Calculated properties

According to r²SCAN+U, V2Mo2O11 in P1, no. 1 (remark: without LO-TO splitting) has an ω_max(Γ) of 1066 cm-1.

According to r2SCAN meta-GGA, Li4LuSc3C2O4 in C2/m, no. 12 (remark: without LO-TO splitting) has an ω_max(Γ) of 705 cm-1.

At the PBE0 level, LuZn3Hf3F21 in C2/c, no. 15 (remark: without LO-TO splitting) shows an ω_max(Γ) of 656 cm-1.

According to r²SCAN+U, NiHfO3 in R-3, no. 148 (remark: without LO-TO splitting) has an ω_max(Γ) of 679 cm-1.

According to r²SCANh, In2AlP3 in P3m1 (remark: without LO-TO splitting) has an ω_max(Γ) of 439 cm-1.

At the r²SCANh level, YAuO2 in R-3m (remark: without LO-TO splitting) shows an ω_max(Γ) of 668 cm-1.

At the r2SCAN meta-GGA level, Sr8Be2GeSi5B4O28 in P2, no. 3 (remark: without LO-TO splitting) shows an ω_max(Γ) of 1432 cm-1.

According to r2SCAN meta-GGA, silver(I) chloride (AgCl) in P63/mmc, no. 194 (remark: without LO-TO splitting) has an ω_max(Γ) of 175 cm-1. In experiments on AgCl (Fm-3m), the highest zone-centre phonon is 105 cm⁻¹ (290 K, far-infrared reflection).

According to r2SCAN meta-GGA, Si17C18 in Cm, no. 8 (remark: without LO-TO splitting) has an ω_max(Γ) of 968 cm-1.

At the r²SCAN+U level, Na5Mn2AlF12 in P21/c, no. 14 (remark: without LO-TO splitting) shows an ω_max(Γ) of 628 cm-1.

At the r2SCAN meta-GGA level, RbBaTiTaO6 in P63/mmc (remark: without LO-TO splitting) shows an ω_max(Γ) of 842 cm-1.

At the r2SCAN meta-GGA level, ε-vanadium oxyphosphate in Cc, no. 9 (remark: without LO-TO splitting) shows an ω_max(Γ) of 1160 cm-1.